When TiOsTe (space group F-43m, #216) is calculated with r2SCAN, the computed band gap is 0.94 eV.

When a sheet of SnGe3Se4 is calculated with rSCAN (remark: doubtful: it relaxed to a cell whose proportions differ from the given one's by over 8%), the computed band gap is 1.57 eV.

As measured, Ga0.8In0.2As (alloy, F-43m) has a band gap of 1.13 eV (film, 300 K, direct, epitaxial single crystal on (100) GaAs, n = 1e17 to 1e18 cm-3, electroreflectance). We ran PBEsol on InGa4As5 (space group I-4m2, #119) ((110) in-plane biaxial strain of -1%) and found that its computed band gap is 0.18 eV.

We ran HSEsol on LaPtBi (space group F-43m, #216) (constrained to the LuPtBi lattice) and found that its computed band gap is 0.43 eV.

We ran RPBE on TaMoS3Se (space group P3m1, #156) (-1% uniaxial strain parallel to [1-100]) and found that its computed band gap is 0.00 eV.

Measurements on unstrained SnO2 (P42/mnm) find an optical gap of 3.63 eV (powder, diffuse reflectance). When anatase-type SnO2 (space group I41/amd, #141) (constrained to the ZrO2 lattice) is calculated with GW (G0W0@PBE), the computed band gap is 2.66 eV.

When WNbGe2Si2 (space group P4mm) is calculated with SCAN, the computed band gap is 0.00 eV.

In experiments on unstrained MgSiN2 (wurtzite-type superstructure, orthorhombic, Pna21), the band gap is 5.6 eV (powder, X-ray absorption and emission spectroscopy). When chalcopyrite MgSiN2 (-0.5% uniaxial strain parallel to [001]) is calculated with PBE, the computed band gap is 3.52 eV.

We ran HSE06 on Pb2HfTiO6 (space group I4/m, #87) and found that its computed band gap is 3.47 eV.

When SrLa2TiO6 (space group R32, #155) is calculated with LAK, the computed band gap is 2.47 eV.

We ran PBE on a sheet of Mo2SSe3 (+4% uniaxial strain along a shortest lattice vector) and found that its computed band gap is 1.30 eV.

We ran HSEsol on a sheet of ZrSe2 and found that its computed band gap is 1.24 eV.

We ran PBE+rVV10L on Ba2TaZrO6 (space group P4/mmm) (at 5 GPa) and found that its computed band gap is 0.00 eV.

When K2CoPtF6 (space group P4/mmm, #123) is calculated with PBEsol, the computed band gap is 0.00 eV.

Experiment gives unstrained SiO2 (α-quartz, P3121) a band gap of 8.9 eV. We ran PBE+D4 on quartz (SiO2) (space group P3221, #154) ((0001) in-plane biaxial strain of +2%) and found that its computed band gap is 6.24 eV.

When Ga2AlAs3 (space group Imm2, #44) is calculated with HSE06@PBE, the computed band gap is 1.38 eV.

When K2TeCl3Br3 (space group R3m, #160) is calculated with HSE03, the computed band gap is 2.67 eV.

When In2SeS (space group R3m) (+1.5% biaxial strain in the (0001) plane) is calculated with PBE+D3(BJ), the computed band gap is 0.22 eV.

We ran PBEsol on Re3Co3Pt2 (space group P-6m2, #187) (shear strain of +0.75% between the [11-20] and [0001] directions) and found that its computed band gap is 0.00 eV.

When Mg3P2 (Ia-3) is measured, the band gap is 1.6 eV (approximate value). We ran PBE0 on Mg3P2 (space group P-3m1, #164) and found that its computed band gap is 2.53 eV.

When InAl (space group R-3m, #166) is calculated with WC, the computed band gap is 0.00 eV.

We ran PBE+rVV10L on CaSrNb2O6 (space group P4/mmm, #123) and found that its computed band gap is 0.00 eV.

We ran PBEsol on SrCu2SnSe4 (space group Ama2, #40) and found that its computed band gap is 0.26 eV.

We ran HSE06@PBE on cubic perovskite YAlO3 and found that its computed band gap is 4.71 eV.